Computed values

| Formula | Space group | Case | Method | Remark | Calculated E_g [eV] | expt. |
|---|---|---|---|---|---|---|
| CdSn3O4 | P4mm, tetragonal | - | DFT (LDA) | - | 0.43 | - |
| Li2TaNbO6 | R3, rhombohedral | ε_[1-100] = +1.6%, uniaxial | DFT-PBE | - | 3.45 | - |
| ZrTaC2 | R-3m, rhombohedral | strained +3.6% in shear between [0001] and [1-100] | r²SCAN+rVV10 | - | 0.00 | - |
| InGa3Se4 | P3m1, trigonal | ε_[11-20] = +1.5%, uniaxial | PBE0@PBE | - | 1.77 | - |
| nickeline (NiAs) | - | ε_[11-20] = +1.5%, uniaxial | DFT (LDA) | - | 0.00 | unstrained NiAs (niccolite, P63/mmc): band gap 0 eV (metallic, no gap) |
| Hf2GeSiO8 | Cmm2, orthorhombic | - | DFT-PBEsol | - | 2.74 | - |
| PbFe2O4 | Cc | +2.25% shear strain between [010] and [001] | DFT-PBE | - | 1.51 | - |
| trigonal Se | - | - | HSE06@PBE | - | 1.01 | band gap 1.8 eV (hexagonal selenium, quoted experimental value) |
| Ba6GeSnO2 | P4/mmm, tetragonal | - | SCAN | - | 0.00 | - |
| Ti2NbVO8 | Pmmm | - | DFT-HSE06 | - | 0.00 | - |
| MgHgSeTe | R3m, rhombohedral | ε_[1-100] = -1.5%, uniaxial | GW (G0W0@PBEsol) | - | 0.77 | - |
| Au2O3F | R-3m, rhombohedral | - | WC | - | 0.00 | - |
| Ti3GeO8 | Cm, monoclinic | (100) in-plane biaxial strain of +1.5% | TPSS | - | 2.42 | - |
| NbTiCSi | P4/mmm | at 4.5 GPa | DFT-PBE | - | 0.00 | - |
| InAlN2 | P3m1, trigonal | (11-20) in-plane biaxial strain of +2% | HSE06@PBE | - | 1.76 | Al0.5In0.5N (alloy, wurtzite, P63mc): optical gap 2.56 eV (film, sputtered on sapphire, degenerate n-type 10^20-10^21 cm-3, Burstein-Moss shifted) |
| Zn2In2O5 | P63/mmc, hexagonal | - | HSE06@PBE | - | 2.51 | Zn2In2O5 (phase not stated): band gap 2.9 eV (3.6e+20 carriers per cm³) |
| TiSiO4 | F-43m, cubic | - | LAK | - | 4.62 | - |
| Zn2NBr | - | freestanding sheet | HSE06@PBE | - | 1.79 | - |
| ZnGeN2 | R3m, rhombohedral | - | DFT-HSE06 | - | 0.43 | ZnGeN2 (Pna21): band gap 3.2 eV (powder, diffuse reflectance at room temperature) |
| BiAlO3 | R3m, rhombohedral | - | GW (G0W0@PBEsol) | - | 3.48 | - |
| ScGaAlN3 | P3m1 | - | DFT-HSE06 | - | 2.56 | - |
| V2S5 | P2/m, monoclinic | at 3 GPa | rev-vdW-DF2 | - | 0.00 | - |
| PbSnO3 | Amm2, orthorhombic | - | GW (G0W0@PBEsol) | - | 1.91 | PbSnO3 (Fd-3m): band gap 2.8 eV (powder, UV-vis diffuse reflectance) |
| Y2TaNbO8 | C2, monoclinic | (010) in-plane biaxial strain of +2.4% | DFT-PBE | - | 3.63 | - |
| GeSi3O8 | P3, trigonal | at 6 GPa | HSE06@PBE | - | 6.92 | - |
| FeCoSeTe | Pmm2 | -2.25% biaxial strain in the (001) plane | LAK | - | 0.00 | - |
| Al4Te2SeS | Cm | - | DFT (LDA) | - | 0.71 | - |
| rock-salt TiN | Fm-3m, cubic | ε_[111] = +1.5%, uniaxial | DFT-r2SCAN | - | 0.00 | unstrained TiN (rock-salt (B1), Fm-3m): band gap 0 eV (a metal, no gap) |
| GeBi4Te7 | P-3m1, trigonal | at 6 GPa | HSE06@PBE | doubtful: the step to a band edge, which was taken from another method's bands, may not hold here | 0.47 | GeBi4Te7 (P-3m1) at ambient pressure: band gap 0.22 eV (0 K, intrinsic conductivity against temperature) |
| Ga2AlP2As | P3m1 | on the lattice of In2AlP2As | HSE03 | - | 0.78 | - |
| WMo3Se8 | Imm2 | - | GFN1-xTB (tight binding) | - | 1.11 | - |
| AlB3N2Sb2 | P3m1, trigonal | - | rev-vdW-DF2 | - | 0.00 | - |